{"compound": "Au₈Cd(411) surface", "space_group": "I4/mmm, #139", "method": "r²SCAN", "electron work function [eV]": 4.93}
{"compound": "A15 trivanadium silicide(111) surface", "space_group": "Pm3̄n, #223", "measured": "V3Si (A15 (beta-tungsten structure), Pm-3n): work function = 4.4 eV ((001) face, previous measurement quoted)", "method": "r²SCAN", "electron work function [eV]": 3.94}
{"compound": "V3Ru4Si", "space_group": "R-3m", "system": "(10-10) surface", "method": "r²SCAN", "electron work function [eV]": 4.23}
{"compound": "Cu3Ti3S8", "space_group": "R-3m", "system": "(0001) surface", "method": "r²SCAN", "electron work function [eV]": 5.26}
{"compound": "La3Ge", "space_group": "P42/n", "system": "(201) surface", "method": "PBEsol", "electron work function [eV]": 2.80}
{"compound": "BaCo₂Ge₂(001) surface", "space_group": "I4/mmm, #139", "system": "treated as non-magnetic", "method": "PBEsol", "electron work function [eV]": 1.42}
{"compound": "dicobalt germanide(013) surface", "space_group": "Pnma, #62", "method": "r²SCAN", "electron work function [eV]": 4.67}
{"compound": "MgZr₃O(021) surface", "space_group": "Cmcm, #63", "method": "r²SCAN", "electron work function [eV]": 4.04}